Hg2Ba4CoCuO8 [I4/mmm]; PET-OMat-S (machine-learned potential); volume per atom 19 Å³ per atom
TiMoCo2Si2 [Pmn21]; PBE; volume per atom 13 Å³ per atom
T2-MgAl2C2 [P-3m1]; PET-MAD-S 1.6+D3(BJ) (machine-learned potential); volume per atom 11 Å³ per atom; vs experimental value: volume = 11.49 Å³/atom (298 K, diffraction)
ordered Ga0.5Al0.5P [R3m]; RPBE; volume per atom 22 Å³ per atom
SnPbZrTiO6 [R3m]; LDA+U; volume per atom 13 Å³ per atom
Bi2S3 [C2/m]; rev-vdW-DF2; volume per atom 25 Å³ per atom; vs experimental value: Bi2S3 (Pnma): volume = 25.36 Å³/atom (diffraction)
In2Ga2AsSc3N8 [Pm]; PBEsol; volume per atom 14 Å³ per atom
Y8Bi3SbS6 [P-6m2]; PBEsol; volume per atom 27 Å³ per atom
Ta2N [P-3m1]; PBE; volume per atom 14 Å³ per atom
PbSnTe2 [P4/mmm]; SevenNet-l3i5 (machine-learned potential); volume per atom 34 Å³ per atom
rock-salt LaAs [Fm-3m]; PET-OMAD-S (machine-learned potential); volume per atom 29 Å³ per atom; vs experimental value: volume = 28.72 Å³/atom (diffraction)
BaCaHf2O6 [I-42m]; PBEsol; volume per atom 14 Å³ per atom
rock-salt HfN [Fm-3m]; CHGNet 0.3.0 (machine-learned potential); volume per atom 12 Å³ per atom; vs experimental value: volume = 11.53 Å³/atom (diffraction)
Co2Pd2N [P4/mmm]; PET-OMat-S (machine-learned potential); volume per atom 12 Å³ per atom
ZrWN2 [P-6]; PET-OMat-S (machine-learned potential); volume per atom 12 Å³ per atom
YNbO4 [P21]; PBEsol; volume per atom 12 Å³ per atom; vs experimental value: YNbO4 (C2/c): volume = 12.22 Å³/atom (diffraction)
TiRuO4 [Cmmm]; PBEsol (remark: doubtful); volume per atom 10 Å³ per atom
ordered Ta0.25Nb0.75S2 [Cmmm]; r2SCAN; volume per atom 20 Å³ per atom
Zr3GeSi2N8 [Pm]; LDA; volume per atom 13 Å³ per atom
perovskite CaSnO3; SevenNet-l3i5+D3(BJ) (machine-learned potential); volume per atom 13 Å³ per atom; vs experimental value: volume = 12.42 Å³/atom (diffraction)
K2La2ZrSn3O12 [I4mm]; r2SCAN+D3(BJ)-ATM; volume per atom 13 Å³ per atom
ordered Al0.5Ga1.5O3 [Pm]; PBEsol; volume per atom 10 Å³ per atom
PdNi [C2/m]; MACE-MPA-0 (machine-learned potential); volume per atom 13 Å³ per atom
ordered Ga0.5Al0.5As [P3m1]; PET-MAD-S 1.6+D3(BJ) (machine-learned potential); volume per atom 23 Å³ per atom
InGa2As3 [Imm2]; LDA; volume per atom 24 Å³ per atom
ordered Hf0.5Zr0.5O2 [Pban]; PET-OMAD-S (machine-learned potential); volume per atom 11 Å³ per atom
TiGeSi [F222]; PBE; volume per atom 15 Å³ per atom
ordered Al0.5Ga0.5BAs2 [P-42m]; PET-MAD-S 1.6 (machine-learned potential); volume per atom 18 Å³ per atom
PdNi3Si4 [P21/m]; PET-OMat-S (machine-learned potential); volume per atom 13 Å³ per atom
Cs2SiCl6 [Fm-3m]; r2SCAN; volume per atom 30 Å³ per atom
2H-WSSe [P63mc]; LDA; volume per atom 18 Å³ per atom
Al4PAs2Sb [Cm]; GFN1-xTB (tight binding); volume per atom 22 Å³ per atom